First-principles data

Task: estimate the HISS result for B₄P₂NSb [P-4m2, no. 115] (remark: doubtful).
Answer: calculated bandgap 0.66 eV

Task: estimate the LDA result for titanium cobalt antimonide [P4/nmm, no. 129] (remark: without LO-TO splitting).
Answer: maximum zone-center phonon frequency (no LO-TO splitting) 277 cm-1
In experiments on TiCoSb (half-Heusler, F-43m), the highest zone-centre phonon is 264 cm⁻¹ (300 K, Raman spectroscopy).

Q: What does PET-MAD-S 1.6 (machine-learned potential) give for WTaNbMo₃ [Cmm2, no. 35]?
A: The lowest optical phonon frequency at Γ (imaginary shown as negative) is 57.82 cm-1.

Q: What does HSE06 give for GaAl₆P₄As₃ [R3m, no. 160] (-2% isotropic strain within the (11-20) plane)?
A: The calculated bandgap is 1.74 eV.